DFT results

Within DFT (PBEsol), Zr2NbSiN2 (Cm) is found to have a mean atomic volume of 15.1 A^3/atom.
Within LAK, Zr6FeTeS (P-6) is found to have a mean atomic volume of 20.5 A^3/atom.
Within PET-OMat-S (machine-learned potential), NiAs-type CrSb is found to have a mean atomic volume of 20.5 A^3/atom. Experiment gives CrSb (P63/mmc) a volume of 19.88 Å³/atom (diffraction).
HfZrGe2O8 (I-4) was studied in SevenNet-0 (machine-learned potential), where its mean atomic volume equals 10.7 A^3/atom.
ScTi3N4 (Pm-3m) was studied in DFT (PBE), where its mean atomic volume equals 10.0 A^3/atom.
Pd2Ga (Pnma) was studied in DFT (PBE), where its mean atomic volume equals 15.0 A^3/atom. Measurements on it find a volume of 14.54 Å³/atom (diffraction).
Within PET-OMAD-S (machine-learned potential), B-Ta2O5 (C2/c) is found to have a mean atomic volume of 12.0 A^3/atom. In the lab, Ta2O5 (Pmmm) shows a volume of 12.73 Å³/atom (diffraction).
Ni2Cu3 (C2/m) was studied in DFT (PBEsol), where its mean atomic volume equals 11.0 A^3/atom.
Within DFT-LDA, GeBi2Te4 (R3m) is found to have a mean atomic volume of 31.0 A^3/atom. Measurements on GeBi2Te4 (R-3m) find a volume of 29.61 Å³/atom (diffraction).
chalcopyrite InGaP2 (I-42d) was studied in PET-OMat-S (machine-learned potential), where its mean atomic volume equals 23.5 A^3/atom.
Within DFT-LDA, Cs2CdHgCl6 (Fm-3m) is found to have a mean atomic volume of 27.3 A^3/atom.
Fe2SiO4 spinel was studied in DFT-LDA, where its mean atomic volume equals 9.4 A^3/atom. In experiments on it, the volume is 9.98 Å³/atom (296 K, diffraction).